Simulation summary

Cd7Se5Te2 (R3m) / Stillinger-Weber (force field) / C44 24.87 GPa / polycrystalline Poisson's ratio ν (Hill average) 0.272 / aggregate compressional wave velocity V_P 3.813 km/s / transverse sound velocity v_t of the polycrystalline aggregate 2.134 km/s / θ_D from elastic constants 229.1 K
Ga₂AlPSb₂ (Imm2) / GGA-PBEsol / calculated electronic band gap 0.22 eV
Zr6Cr3Ir2Pt (Cmmm) / GGA-PBEsol / softest optical mode frequency at q = 0 (negative if unstable) 71.95 1/cm
SrBiPO6 (P312), on the lattice of BaBiPO6 / DD-RSH-CAM / calculated E_g (direct) 4.337 eV
Pb2HfOS3 (Immm) / GGA-PBEsol (remark: doubtful) / average electronic part of the relative permittivity 12.14 / static refractive index n(0) averaged over directions 3.484
Ba₂CoAgC (P4/mmm), at 1.5 GPa / HSE / softest optical mode frequency at q = 0 (negative if unstable) 28.49 1/cm
Na2AgF3 (Immm) / r²SCAN+D4 (remark: doubtful: it includes the strain energy of another functional's geometry) / formation energy per atom -2.37 eV atom⁻¹
In2Ge2ScGaSe6 (C2) / HSE / formation energy per atom -0.61 eV atom⁻¹
Ta₂VCo₂Ru (C2/m) / r²SCAN / formation energy per atom -0.22 eV atom⁻¹
BiNbO4 (Cmc21), +2% biaxial strain in the (001) plane, other dimensions held / GGA-PBEsol (remark: without LO-TO splitting) / highest optical phonon frequency at Γ 860 1/cm [experiment: unstrained BiNbO4 (Pnna): highest zone-centre phonon = 894 cm⁻¹ (powder, Raman scattering at room temperature)]
Nb₂AuC (R3̄m), +0.5% biaxial strain in the (10-10) plane / HSE / calculated electronic band gap 0.00 eV
CaCrMnP₂ (I4̄m2), +3% biaxial strain in the (100) plane / vdW-DF2 / net spin moment 0.63 μB/atom
Ta₂RuAl₃ (R3̄m) / GGA-PBEsol / C33 347.8 GPa / C44 117.5 GPa / direction-averaged Drude plasma frequency 4.101 eV / in-plane Drude plasma frequency 4.345 eV / Drude plasma frequency for light polarized along c 3.564 eV / ρ × λ (directional average) 11.67 10⁻¹⁶ Ω m²
Mg₂PbSnSe₄ (Pmm2) / LDA / formation energy per atom -0.83 eV atom⁻¹
Ti₂FeB₆ (R3̄m) / GGA-PBEsol / net spin moment 0.27 μB/atom
Li₃N (Pm3̄m), -2% uniaxial strain along [001] / vdW-DF-cx / atomic volume 14.7 Å³ per atom [experiment: unstrained Li3N (P6/mmm): volume = 11.36 Å³/atom (diffraction)]